First-principles data

Compound & Symmetry & System & Functional & Remark & Result & experimental value \\
\hline
ReTe2 & P-6m2 & on the lattice of WTe2 & r2SCAN+rVV10 & - & computed energy band gap 0.00 eV & - \\
Cs2K2CdAsP & R-3m & R-3m order with 100% unlike pairs & PET-OMAD-S (machine-learned potential) & - & enthalpy of formation -0.37 eV/atom & - \\
V$_{3}$Nb$_{7}$ & C2/m, #12 & - & SevenNet-l3i5 (machine-learned potential) & - & bulk modulus B$_{0}$ 176 GPa & - \\
LiNbFeSn & F$\bar{4}$3m, #216 & - & PET-OMat-S (machine-learned potential) & - & polycrystalline P-wave velocity 5.473 km/s; polycrystalline transverse sound velocity 3.019 km/s; Debye temperature from elastic wave velocities 409.6 K & - \\
Sr$_{3}$Si$_{2}$SnGe & Imm2, #44 & - & PET-OMat-S (machine-learned potential) & - & volume per atom 28.7 A^3/atom & - \\
Nb2Ti2BiSb & I4mm & - & GGA-PBEsol & - & N(E) within ~0.2 eV of E$_{F}$ 0.810 states/eV per atom; G$_{VRH}$ 16.83 GPa; Young's modulus (Voigt–Reuss–Hill average) 47.61 GPa; C11 100.7 GPa; C12 71.93 GPa; C13 118.5 GPa & - \\
SnWS$_{3}$Se & C2/m, #12 & - & rev-vdW-DF2 & - & enthalpy of formation -0.37 eV/atom & - \\
SnIn$_{2}$GeP$_{4}$ & Fmm2, #42 & +1.5% equibiaxial strain in (001) & HSE & - & N(E) within ~0.2 eV of E$_{F}$ 0.061 states/eV per atom & - \\
La$_{2}$Cu$_{2}$Au$_{3}$ & C2/m, #12 & - & MACE-MPA-0 (machine-learned potential) & - & lowest zone-center optical phonon frequency (negative if imaginary) 45.01 cm-1 & - \\
PtNb$_{2}$S$_{6}$ & C2/m, #12 & pressurized to 2 GPa & optPBE-vdW & - & volume per atom 19.2 A^3/atom & - \\
PbB2O3F2 & P31m & - & SCAN & - & computed energy band gap 5.76 eV & - \\
K$_{5}$AuCl$_{4}$ & C2/m, #12 & - & WC & doubtful & effective mass of electrons 0.59 m0 & - \\
InAl$_{4}$As$_{4}$Sb & I$\bar{4}$m2, #119 & - & r²SCAN & - & absorption edge at α = 10 μm⁻¹ 2.528 eV; reflectivity at 589 nm 31.85 %; optical constant n at 589 nm 3.587; Im(ñ) at 589 nm 0.117; optical constant n at 193 nm 1.193; Im(ñ) at 193 nm 2.666 & - \\
ZnPo & P63mc & +2% biaxial strain in the (0001) plane & PET-MAD-S 1.6 (machine-learned potential) & - & volume per atom 32.5 A^3/atom & unstrained ZnPo (F-43m): volume 31.39 Å³/atom (diffraction) \\
Hg$_{2}$Be$_{2}$SeTe$_{3}$ & P3m1, #156 & +1.6% equibiaxial strain in (10$\bar{1}$0) & r2SCAN-L & - & strain energy E$_{s}$ 3.753 meV per atom; direction-averaged in-plane stress σ$_{ip}$ (positive for tension) 1.396 GPa & - \\
cinnabar-type HgSe & - & - & DD-r2SCANH & - & computed energy band gap 1.44 eV & HgSe (F-43m): band gap 0.0 eV (zero-gap material) \\